Compound & Space group & System & Theory & Remark & Result & measured \\
\hline
AlAsInP & R3m & biaxially strained by -0.8% in the (11$\bar{2}$0) plane & DFT (PBE) & - & out-of-plane strain ε$_⊥$ for the (11$\bar{2}$0) orientation 0.518 % & - \\
ceria (CeO$_2$) & - & - & DFT (r2SCAN) & - & calculated smallest direct gap 2.259 eV & smallest direct gap 3.27 eV (cubic fluorite, powder, UV-vis absorption) \\
Ac$_4$Ge$_2$HgLi & R$\bar{3}$m & - & PET-OMat-S (machine-learned potential) & - & E$_f$ -0.42 eV per atom & - \\
monoclinic tungsten rhenium sulfide (WReS$_{4}$) & P2$_{1}$/m, #11 & pressurized to 1 GPa & rev-vdW-DF2 & - & V/N 17.9 Å^3/atom & - \\
N$_2$WZr & P4/mmm & - & DFT (r2SCAN) & doubtful: it includes the strain energy of another functional's geometry & E$_f$ -0.87 eV per atom & - \\
LuIn3 & Pm-3m & - & DFT (PBEsol) & - & density of states N(E) averaged over approximately E$_F$ ± 0.2 eV 0.421 states/eV per atom & - \\
FeO & Fm-3m & -2% biaxial strain in the (001) plane & PET-OMat-S (machine-learned potential) & - & E(ε) − E(0) 2.564 meV per atom; mean biaxial stress (tension positive) -3.264 GPa & - \\
IrPtSi$_2$ & Pmn2$_1$ & biaxially strained by -1% in the (001) plane & DFT (PBEsol) & - & calculated bandgap 0.00 eV & - \\
open-framework silicon (Si24) & - & - & hybrid DFT (HSE06) & - & calculated bandgap 1.08 eV & band gap 1.35 eV (Si24, quasi-direct) \\
In5P4As & Imm2 & - & DFT (PBE) & - & a-axis lattice constant 4.248 Å; b 21.23 Å; length of lattice vector c 5.999 Å; calculated density 4.745 g/cm3; mean nearest-neighbour (NN) spacing 2.588 Å; smallest first-neighbour distance of phosphorus 2.579 Å & - \\
CsCl-type MnNi & - & biaxially strained by +2.4% in the (110) plane & DFT (PBEsol) & not the ground state & net magnetization 0.00 μB/atom & - \\
rutile-type zirconia & - & biaxially strained by -0.75% in the (001) plane & DFT (PBE) & - & calculated bandgap 3.62 eV & ZrO2 (phase not stated): band gap 5.8 eV (gate oxide) \\
GaInSSe & P$\bar{6}$m2 & at 4 GPa & PBE+D3(BJ) & without LO-TO splitting & maximum zone-center phonon frequency (no LO-TO splitting) 350 cm^-1 & - \\
AgCuTi$_2$ & P4mm & - & PET-OMat-S (machine-learned potential) & - & isotropic shear modulus μ (Hill approximation) 49.30 GPa; VRH-averaged elastic modulus E 129.7 GPa; elastic tensor component C$_{11}$ 151.8 GPa; elastic tensor component C$_{12}$ 105.0 GPa; elastic tensor component C$_{13}$ 98.97 GPa; elastic tensor component C$_{33}$ 143.8 GPa & - \\
BCaO$_4$V & Ccc2 & - & PBE+U & - & net magnetization 0.29 μB/atom & - \\
As$_2$Cl$_2$Na$_3$P & Fmm2 & with the lattice vectors of Na$_3$PAs$_2$Br$_2$ & DFT (PBEsol) & - & mean nearest-neighbour (NN) spacing 2.571 Å; avg. NN distance at the Cl site (5 neighbors) 2.977 Å & - \\
double perovskite Ba2MnMoO6 & Fm-3m & - & DFT (LDA) & - & density of states N(E) averaged over approximately E$_F$ ± 0.2 eV 0.285 states/eV per atom; DOS spin polarization near E$_F$ 19.86 %; largest local spin magnetic moment μ$_{spin}$ 4.067 μB & ordered moment 4.04 μB (cubic rock-salt-ordered double perovskite, powder, for Mn, neutron diffraction) \\
AlInN$_2$ & Cm & (001) biaxial strain, ε$_∥$ = +1.5%, ε$_⊥$ = 0 & DFT (r2SCAN) & - & calculated bandgap 1.52 eV & Al0.5In0.5N (alloy, wurtzite, P63mc): optical gap 2.56 eV (film, sputtered on sapphire, degenerate n-type 10^20-10^21 cm-3, Burstein-Moss shifted) \\
Al$_3$N$_8$Ta$_3$ & Pm & - & DFT (r2SCAN) & doubtful & effective mass of electrons 3.00 m_e & - \\
Al$_3$As$_4$Ga$_2$Sb & R3m & biaxially strained by +2.4% in the (10$\bar{1}$0) plane & PET-OMat-S (machine-learned potential) & - & E(ε) − E(0) 10.73 meV per atom; mean biaxial stress (tension positive) 2.771 GPa & - \\
K$_5$NaSe$_3$ & P$\bar{6}$2m & - & SevenNet-l3i5 (machine-learned potential) & - & lowest zone-center optical phonon frequency (negative if imaginary) -25.54 cm^-1 & - \\
Hf2NSe & Pmm2 & on the lattice of Hf2NS & vdW-DF2 & - & density of states N(E) averaged over approximately E$_F$ ± 0.2 eV 0.482 states/eV per atom; average v$_F$ 3.533 10⁵ m/s & - \\
zinc-blende GaAs & F-43m & at 3 GPa & GW (G0W0 from PBE) & - & calculated smallest direct gap 1.562 eV & GaAs (cubic, F-43m) at ambient pressure: band gap 1.42 eV (direct) \\
Ca3NSb & Pm-3m & on the lattice of Ca3NBi & PBE0@PBE & - & calculated smallest direct gap 2.011 eV & - \\